MACE-MPA-0 (machine-learned potential) predicts that BiSbTe3 [Cc, No. 9] (remark: without LO-TO splitting) has a maximum zone-center phonon frequency (no LO-TO splitting) of 144 cm⁻¹. Experiment gives BiSbTe3 (alloy, R-3m) a highest zone-centre phonon of 155.5 cm⁻¹ (Raman).
WC predicts that BaZnGe2O6 [R-3, No. 148] has an incompressibility of 107 GPa.
PBE0 gives MgAlInGeO6 [R3] (on the lattice of MgAlInSnO6) a theoretical E_gap of 4.89 eV.
LDA (VWN) predicts that Pb2FeTaO6 (lead iron tantalate) [P4/mmm, No. 123] (remark: not the ground state) has a magnetization M of 0.37 μB per atom.
hybrid DFT (HSE06) gives MgVO3 [Cmcm] (+2.4% biaxial strain in the (100) plane, other dimensions held) a theoretical E_gap of 3.98 eV.
DFT (r2SCAN) gives YWAs3 [P21/m] (-1.5% biaxial strain in the (001) plane, other dimensions held) an E_strain of 4.489 meV per atom and a mean in-plane stress (negative in compression) of -1.552 GPa.
DFT (PBEsol) predicts that V2Mn2FeAl [Cmcm, No. 63] has a volume of 12.0 A^3/atom.
PET-OMat-S (machine-learned potential) gives AlFeO3 [R-3c, No. 167] a volume of 10.5 A^3/atom. Measurements on AlFeO3 (Pna21) find a volume of 9.82 Å³/atom (30 K, diffraction).